Within DFT-r2SCAN, Lu2S2Te (space group Immm, No. 71) is found to have a unit-cell edge length a of 4.079 Å, a length of lattice vector b of 5.255 Å, a lattice parameter c of 13.14 Å, a mass density of 6.387 g/cc and an avg. NN distance rNN of 2.731 Å.
Within DFT-r2SCAN, marcasite-type FeSe2 (space group Pnnm) is found to have a unit-cell edge length a of 4.782 Å, a length of lattice vector b of 5.759 Å, a lattice parameter c of 3.583 Å, a mass density of 7.197 g/cc, an avg. NN distance rNN of 2.361 Å and a smallest first-neighbour distance of selenium of 2.361 Å. In the lab, it shows a = 4.804, b = 5.784, c = 3.586 Å (diffraction, on the paper's own axes) and a density of 7.2 g/cm³ (ferroselite, directly measured, natural mineral).
Mg4Se3Te (space group Cm, No. 8) (-1% strain applied along the [010] axis) was studied in DFT-r2SCAN, where its unit-cell edge length a equals 15.85 Å, its length of lattice vector b equals 4.271 Å, its lattice parameter c equals 7.488 Å, its mass density equals 3.429 g/cc, its avg. NN distance rNN equals 2.600 Å and its smallest first-neighbour distance of magnesium equals 2.567 Å.
Within r²SCAN+D3(BJ), Cl6PdSe2 (space group P-1, No. 2) (pressure: 4 GPa) is found to have a unit-cell edge length a of 3.906 Å, a length of lattice vector b of 6.761 Å, a lattice parameter c of 8.105 Å, a mass density of 3.901 g/cc, an avg. NN distance rNN of 2.208 Å and an average first-shell bond length around the Cl site of 2.212 Å.
Within DFT-r2SCAN, WC-type niobium mononitride (pressure: 5 GPa) is found to have a unit-cell edge length a of 2.937 Å, a lattice parameter c of 2.864 Å, a mass density of 8.295 g/cc, an avg. NN distance rNN of 2.220 Å, a smallest first-neighbour distance of nitrogen of 2.220 Å and a maximum distance from N to its first-shell neighbors of 2.220 Å. Measurements on NbN (NaCl type, Fm-3m) at ambient pressure find a density of 8.4 g/cm³. Measurements on NbN (WC type, P-6m2) at ambient pressure find a = 2.95, c = 2.772 Å (N-deficient, NbN0.80-NbN0.90).
Within DFT-r2SCAN, GaN2Sc (space group R-3m, No. 166) (pressure: 2.5 GPa) is found to have a unit-cell edge length a of 3.107 Å, a lattice parameter c of 14.81 Å, a mass density of 5.739 g/cc, an avg. NN distance rNN of 2.163 Å, a smallest first-neighbour distance of scandium of 2.209 Å and a maximum distance from Sc to its first-shell neighbors of 2.209 Å.
MgZnHfTiN4 (space group P2/m) was studied in DFT-r2SCAN, where its unit-cell edge length a equals 5.312 Å, its length of lattice vector b equals 3.112 Å, its lattice parameter c equals 5.379 Å, its mass density equals 7.362 g/cc, its avg. NN distance rNN equals 2.143 Å and its lattice parameter β (conventional cell) equals 109.3 °.
Within DFT-r2SCAN, In2Ga2As3Sb (space group P3m1) (-0.5% biaxial strain in the (0001) plane) is found to have a unit-cell edge length a of 4.207 Å, a lattice parameter c of 14.08 Å, a mass density of 5.505 g/cc, an avg. NN distance rNN of 2.551 Å, a smallest first-neighbour distance of arsenic of 2.469 Å and a maximum distance from As to its first-shell neighbors of 2.629 Å.
Within DFT-PBEsol, BaGe2Mn2 (space group I4/mmm, No. 139) is found to have a unit-cell edge length a of 4.023 Å, a lattice parameter c of 12.46 Å, a mass density of 6.465 g/cc, an avg. NN distance rNN of 2.591 Å and a mean separation ⟨d⟩ between germanium and its 4 closest neighbors of 2.395 Å. Experimentally, BaGe2Mn2 (I4/mmm) has a = 4.473, c = 10.98 Å (270 K, neutron powder diffraction).
Within r²SCAN+D3(BJ), GeSe4Sn (space group C2/m, No. 12) (under biaxial strain of +0.75% in the (100) plane) is found to have a unit-cell edge length a of 13.83 Å, a length of lattice vector b of 3.745 Å, a lattice parameter c of 6.490 Å, a mass density of 5.657 g/cc, an avg. NN distance rNN of 2.602 Å and a smallest first-neighbour distance of selenium of 2.570 Å.
Co9Ta2Ti (space group P-3m1, No. 164) was studied in DFT-r2SCAN, where its unit-cell edge length a equals 5.065 Å, its lattice parameter c equals 6.202 Å, its mass density equals 11.33 g/cc, its avg. NN distance rNN equals 2.518 Å, its smallest first-neighbour distance of cobalt equals 2.513 Å and its maximum distance from Co to its first-shell neighbors equals 2.553 Å.
Within DFT-r2SCAN, Cu3TaZn2 (space group P4/mmm, No. 123) is found to have a unit-cell edge length a of 2.825 Å, a lattice parameter c of 9.926 Å, a mass density of 10.53 g/cc, an avg. NN distance rNN of 2.556 Å and a mean separation ⟨d⟩ between tantalum and its 12 closest neighbors of 2.765 Å.
BiBr3Cl3Li2Rb (space group P1, No. 1) was studied in DFT-r2SCAN, where its unit-cell edge length a equals 6.807 Å, its length of lattice vector b equals 6.809 Å, its lattice parameter c equals 8.932 Å, its mass density equals 3.361 g/cc, its avg. NN distance rNN equals 2.686 Å and its smallest first-neighbour distance of rubidium equals 3.261 Å.
Within DFT-r2SCAN, MgCdSi2P4 (space group I-4) is found to have a unit-cell edge length a of 5.697 Å, a lattice parameter c of 10.35 Å, a mass density of 3.132 g/cc and an avg. NN distance rNN of 2.327 Å.
Within DFT-HSE06, CdPbSe8Zn6 (space group P-42m, No. 111) is found to have a unit-cell edge length a of 5.902 Å, a lattice parameter c of 11.81 Å, a mass density of 5.424 g/cc and an avg. NN distance rNN of 2.530 Å.
HgS4Sb2 (space group C2/m, No. 12) was studied in r²SCAN+D3(BJ), where its unit-cell edge length a equals 14.54 Å, its length of lattice vector b equals 3.936 Å, its lattice parameter c equals 13.71 Å, its mass density equals 5.442 g/cc, its avg. NN distance rNN equals 2.423 Å and its lattice parameter β (conventional cell) equals 117.1 °.